{"compound": "BaAl2SnO6", "space_group": "I-42m, tetragonal", "method": "r2SCAN", "atomic volume [Å³/atom]": 10.9}
{"compound": "WMoSe4", "space_group": "P-6m2, hexagonal", "method": "PBE+D3(BJ)", "atomic volume [Å³/atom]": 19.8}
{"compound": "Pb5S4Se", "space_group": "I4/mmm, tetragonal", "system": "1.5 GPa", "method": "MACE-MPA-0 (machine-learned potential)", "atomic volume [Å³/atom]": 27.1}
{"compound": "AuSbAsBr", "space_group": "R3m", "method": "PET-OMAD-S+D3(BJ) (machine-learned potential)", "atomic volume [Å³/atom]": 27.3}
{"compound": "Cd2SSe", "space_group": "P1", "method": "r2SCAN", "atomic volume [Å³/atom]": 27.1}
{"compound": "WTiN2", "space_group": "P-3m1, trigonal", "method": "SevenNet-0 (machine-learned potential)", "atomic volume [Å³/atom]": 10.0}
{"compound": "glaserite-type K3NaSe2O8", "space_group": "P-3m1, trigonal", "system": "uniaxially strained by +1.5% along [1-100]", "method": "r2SCAN", "atomic volume [Å³/atom]": 15.9, "experiment": "unstrained K3NaSe2O8 (P-3m1): volume 16.29 Å³/atom (diffraction)"}
{"compound": "NbSiC2", "space_group": "P3m1, trigonal", "method": "LDA", "atomic volume [Å³/atom]": 12.0}
{"compound": "calcium ruthenium trioxide", "space_group": "I4/mcm, tetragonal", "method": "PBEsol", "atomic volume [Å³/atom]": 11.3, "experiment": "CaRuO3 (Pnma): volume 11.29 Å³/atom (diffraction)"}
{"compound": "tetragonal perovskite strontium zirconium oxide", "system": "(001) plane strained biaxially by -2.4%", "method": "rigid-ion Morse (force field)", "atomic volume [Å³/atom]": 13.6, "experiment": "unstrained SrZrO3 (Pnma): volume 13.79 Å³/atom (diffraction)"}
{"compound": "GeSi5", "space_group": "I-4m2", "system": "at 4 GPa", "method": "Tersoff (force field)", "atomic volume [Å³/atom]": 19.7}
{"compound": "ZnNi2O4 spinel", "method": "CHGNet 0.3.0 (machine-learned potential)", "atomic volume [Å³/atom]": 10.3}
{"compound": "Na3SbS4", "space_group": "I-43m", "method": "MACE-MPA-0+D3(BJ) (machine-learned potential)", "atomic volume [Å³/atom]": 22.2, "experiment": "Na3SbS4 (P-421c): volume 23.39 Å³/atom (diffraction)"}
{"compound": "AuCu3Sn4", "space_group": "P2/m, monoclinic", "system": "uniaxially strained by +3% along [100]", "method": "vdW-DF-cx", "atomic volume [Å³/atom]": 20.3}
{"compound": "B2NP", "space_group": "R3m, rhombohedral", "system": "(0001) plane strained biaxially by +2%", "method": "r2SCAN", "atomic volume [Å³/atom]": 9.1}
{"compound": "CdZnSeTe", "space_group": "Pmm2, orthorhombic", "method": "r2SCAN", "atomic volume [Å³/atom]": 28.4}
{"compound": "ScCu2InO4", "space_group": "C2/m, monoclinic", "system": "(001) plane strained biaxially by -1%", "method": "PET-OMAD-S (machine-learned potential)", "atomic volume [Å³/atom]": 13.0}
{"compound": "MoSSe", "space_group": "P3m1, trigonal", "method": "GFN1-xTB (tight binding)", "remark": "doubtful: it relaxed to a cell whose proportions differ from the given one's by over 8%", "atomic volume [Å³/atom]": 19.0}
{"compound": "PdRuSi", "space_group": "P-62m, hexagonal", "system": "(0001) plane strained biaxially by -1%", "method": "PBEsol", "atomic volume [Å³/atom]": 13.6}
{"compound": "wurtzite boron antimonide", "method": "PBEsol", "atomic volume [Å³/atom]": 17.7}
{"compound": "NaAuTe", "space_group": "P6_3/mmc, hexagonal", "system": "uniaxially strained by -0.5% along [0001]", "method": "MACE-MPA-0 (machine-learned potential)", "atomic volume [Å³/atom]": 27.9, "experiment": "unstrained NaAuTe (P63/mmc): volume 25.54 Å³/atom (diffraction)"}
{"compound": "tin(IV) sulfide", "space_group": "I-42d, tetragonal", "method": "PBEsol+D3(BJ)", "atomic volume [Å³/atom]": 24.7}
{"compound": "rutile niobium dioxide", "space_group": "P4_2/mnm, tetragonal", "system": "2 GPa", "method": "revPBE", "atomic volume [Å³/atom]": 12.0, "experiment": "NbO2 (I41/a) at ambient pressure: volume 11.72 Å³/atom (diffraction)"}
{"compound": "TaCu", "space_group": "R-3m", "system": "+0.75% biaxial strain in the (0001) plane", "method": "PBEsol", "atomic volume [Å³/atom]": 15.2}